{"compound": "CuPN₂", "space_group": "I-42d", "system": "+1.5% strain applied along the [110] axis", "method": "PET-OMat-S (machine-learned potential)", "lattice thermal conductivity at room temperature, averaged over x, y and z [W/(m K)]": 7.984, "lattice contribution to the thermal conductivity normal to the c axis at room temperature [W/(m K)]": 6.932, "lattice contribution to the c-axis thermal conductivity at room temperature [W/(m K)]": 10.09, "mean κ_lat of the monoisotopic crystal at room temperature [W/(m K)]": 8.007}
{"compound": "GeS₂", "space_group": "I-42d", "system": "pressurized to 4 GPa", "method": "PET-OMat-S (machine-learned potential)", "lattice thermal conductivity at room temperature, averaged over x, y and z [W/(m K)]": 5.366, "lattice contribution to the thermal conductivity normal to the c axis at room temperature [W/(m K)]": 4.159, "lattice contribution to the c-axis thermal conductivity at room temperature [W/(m K)]": 7.781, "mean κ_lat of the monoisotopic crystal at room temperature [W/(m K)]": 5.558}
{"compound": "Ge₂SiN₄", "space_group": "Imma", "system": "-2.25% equibiaxial strain in (001)", "method": "PET-OMAD-S (machine-learned potential)", "lattice thermal conductivity at room temperature, averaged over x, y and z [W/(m K)]": 65.70, "mean κ_lat of the monoisotopic crystal at room temperature [W/(m K)]": 72.17}
{"compound": "CuAlTe2", "space_group": "I-42d", "method": "PET-OMAD-S (machine-learned potential)", "lattice thermal conductivity at room temperature, averaged over x, y and z [W/(m K)]": 9.728, "lattice contribution to the thermal conductivity normal to the c axis at room temperature [W/(m K)]": 9.749, "lattice contribution to the c-axis thermal conductivity at room temperature [W/(m K)]": 9.687, "mean κ_lat of the monoisotopic crystal at room temperature [W/(m K)]": 9.928, "measured": "thermal conductivity = 0.032 W/(cm K) (chalcopyrite), thermal conductivity = 5.6 W/(m K) (300 K, less the electrons' part)"}